DFT results

Crystal; Symmetry; Case; Functional; Remark; Result; expt.
Sr3ZnVO6; Cc; -; PBE+U; -; maximum local spin moment 1.000 μB; -
Pb3SeO6; Cmcm; at 1.5 GPa; r2SCAN+rVV10; -; "unit-cell parameter a 10.44 angstrom; b-axis length 11.75 angstrom; lattice constant c 5.838 angstrom; density 7.385 g/cm^3; average nearest-neighbor distance ⟨d_NN⟩ 1.956 angstrom; min. Se–1NN distance 1.636 angstrom"; -
tetragonal YIn2BN4; I4/mmm; -; PBE; -; E_f 0.09 eV per atom; -
FeCoB2; Amm2; -1% uniaxial strain along [100]; PBE; -; magnetic moment per atom 0.22 μ_B/atom; -
AlN; P63/mmc; -; LDA; -; average electron effective mass 0.29 mₑ; -
trigonal Pt3NbS4Se4; P3m1; -; r2SCAN; doubtful: it includes the strain energy of another functional's geometry; E_f -0.22 eV per atom; -
orthorhombic Na2TeO3; Pma2; +0.75% uniaxial deformation along [100]; PBE; -; directional harmonic mean hole mass ⟨1/m_h*⟩⁻¹ 1.786 mₑ; -
orthorhombic SiGe; Imm2; +1% equibiaxial strain in (010); PBEsol; -; "maximum distance from Si to its first-shell neighbors 2.417 angstrom; relative change in the (010) interplanar spacing -0.450 %"; -
orthorhombic GaAl2As3; Imm2; +1% equibiaxial strain in (001); PBEsol; -; atomic volume 23.2 Å³/atom; -
trigonal AuCuSn2; P-3m1; +2.4% uniaxial deformation along [0001]; PET-OMat-S (machine-learned potential); -; "total energy per atom referenced to zero strain 3.165 meV per atom; longitudinal stress in uniaxial tension (+) or compression (−) 1.773 GPa"; -
tetragonal TaVN; P4/nmm; -; PBEsol; -; "basal-plane resistivity scaling figure of merit (ρ_0λ) 8.618 10⁻¹⁶ Ω m²; ρ_0λ along c 21.81 10⁻¹⁶ Ω m²; Hill-averaged Poisson ratio 0.268; longitudinal wave speed c_L in a polycrystal 6.609 km s⁻¹; transverse acoustic velocity v_T in polycrystalline form 3.719 km s⁻¹; Debye temperature derived from elastic moduli 547.8 K"; -
WMoSe4; -; 2D sheet, in the unit cell of WMoS4; HSE06; -; electron affinity 3.54 eV; -
double perovskite Sr2MgWO6; I4/m; -2% equibiaxial strain in (001); r2SCAN; -; static dielectric constant 18.7; -
rutile NiF2; -; -; LDA+U; -; maximum local spin moment 1.794 μB; ordered moment = 1.99 μB (rutile, powder, for Ni, neutron diffraction)
rhombohedral W3Nb3Co7; R3m; -; PBEsol; -; theoretical energy gap 0.00 eV; -
tetragonal AgAlTe2; I-42d; -0.8% equibiaxial strain in (001); PBE; -; atomic volume 31.2 Å³/atom; unstrained AgAlTe2 (I-42d): volume = 29.31 Å³/atom (diffraction)